Computed values

Task: estimate the r2SCAN result for the lithium zirconium tungsten oxide Li2ZrWO6 in #146.
Answer: bulk modulus 120 GPa

Q: What does r2SCAN give for the calcium cobalt nitride CaCoN in #131?
A: The volume is 14.9 Å³/atom.

Task: estimate the r2SCAN result for LiMnCl3 in R3c.
Answer: mass per unit volume 2.77 g/cc, formation energy ΔE_cp relative to the most competing phases 13 meV atom⁻¹ and atomization energy per atom 3.53 eV atom⁻¹

Task: estimate the r²SCAN+rVV10 result for PdSCl in #12.
Answer: magnetization M 0.00 μB/atom

Q: What does r2SCAN give for the lithium manganese zinc germanide LiMn4Zn4Ge4 in #44?
A: The E_f is -0.07 eV atom⁻¹.

As measured, MoO3 (Pnma) has a volume of 12.69 Å³/atom (diffraction).
Q: What does r²SCAN+rVV10 give for the molybdenum oxide MoO3 in #6?
A: The volume is 13.3 Å³/atom.

Q: What does r2SCAN give for LuRhBe in P63/mmc?
A: The magnetization M is 0.00 μB/atom.

Q: What does PBE give for Li4WO5 in P-1?
A: The mass per unit volume is 5.28 g/cc, the formation energy ΔE_cp relative to the most competing phases is -71 meV atom⁻¹ and the atomization energy per atom is 5.26 eV atom⁻¹.

Task: estimate the r²SCAN+D4 result for Ag2BiTeI3 in Cm.
Answer: E_f -0.29 eV atom⁻¹

Task: estimate the r²SCAN+U result for the cesium sodium vanadium fluoride Cs2NaVF6 in #166 (remark: the magnetic order is undecided).
Answer: largest site-resolved magnetic moment 1.55 Bohr magnetons, magnetisation μ_0M 0.14 T and ferromagnetic stabilization energy relative to the lowest competing magnetic order 0.0 meV per magnetic atom

Q: What does PBEsol give for intermetallic LiRhTl2 in #225?
A: The mass per unit volume is 11.97 g/cc and the DOS(E_F) is 0.37 per eV per atom.

Task: estimate the r²SCAN+rVV10 result for Be(H2PO2)2 in P41212.
Answer: mass per unit volume 1.94 g/cc, formation energy ΔE_cp relative to the most competing phases 32 meV atom⁻¹ and atomization energy per atom 4.35 eV atom⁻¹

Q: What does r2SCAN give for Na4Al3Si3O12(O2) in #1?
A: The theoretical min. direct gap is 1.41 eV.

Task: estimate the r2SCAN result for the tungsten manganese boride WMnB in #189.
Answer: shear modulus 202 GPa and tensile modulus 491 GPa

Q: What does r2SCAN give for La3Co2Sn4Sb3 in Cmmm?
A: The volume is 24.9 Å³/atom.

Q: What does r2SCAN give for intermetallic SrIr in #194?
A: The magnetization M is 0.00 μB/atom.